Simulation summary

According to PET-OMat-S (machine-learned potential), trigonal ordered MgS₀.₂₅Se₀.₇₅ [P3m1, No. 156] has an elastic constant C44 of 14.79 GPa, a Poisson's ratio (Hill average) of 0.350, a longitudinal speed of sound in a polycrystal of 4.826 km/s, a transverse speed of sound in a polycrystal of 2.319 km/s and an elastic Debye temperature of 262.3 K.
According to PBEsol0, Sr2Ca2Sb2Se [I4/mmm] has a theoretical smallest direct gap of 2.082 eV.
At the rigid-ion Morse (force field) level, orthorhombic SrSnO₃ (strontium tin oxide) [Imma, No. 74] (+1.2% uniaxial strain along [010]) shows a volume of 13.5 Å³/atom. As measured, unstrained SrSnO3 (Pnma) has a volume of 13.13 Å³/atom (diffraction).
According to PET-OMat-S (machine-learned potential), Pd2Si [Fm-3m] has a shear modulus (Hill average) of 35.36 GPa, a Young's modulus (Hill average) of 98.68 GPa, an elastic constant C11 of 195.5 GPa, an elastic constant C12 of 137.7 GPa, an elastic constant C44 of 40.47 GPa and a Poisson's ratio (Hill average) of 0.395.
According to GW (G₀W₀@PBE), monoclinic Na₃TaF₈ (sodium octafluorotantalate) [C2/c, No. 15] (at 2 GPa) has a theoretical band gap of 9.25 eV.
At the r2SCAN level, MnPt3 [P63/mmc] shows a density of states within about 0.2 eV of the Fermi level of 0.775 states/eV per atom, a spin polarisation near the Fermi level of 8.89 %, a shear modulus (Hill average) of 73.54 GPa, a Young's modulus (Hill average) of 198.5 GPa, an elastic constant C11 of 343.3 GPa and an elastic constant C12 of 167.1 GPa.
According to v2-sregTM, rhombohedral MgLuPd₄In₂ intermetallic [R3̄m, No. 166] (+1.5% uniaxial strain along [0001]) has a density of states within about 0.2 eV of the Fermi level of 0.375 states/eV per atom.
According to r2SCAN, tetragonal mercury magnesium telluride HgMg₆Te₇ [I4̄m2, No. 119] has a volume of 34.0 Å³/atom.